First-principles data

Experiment gives BaHgSe2 (Pmc21) a band gap of 1.56 eV (optical diffuse reflectance spectroscopy). Calculations on BaHgSe2 (barium mercury selenide) (Pmc2_1) with HSE06 hybrid DFT yield a theoretical energy gap of 1.59 eV.
Calculations on Bi6WO12 (bismuth tungsten oxide) (R-3) with HSE06 hybrid DFT yield a theoretical energy gap of 3.41 eV.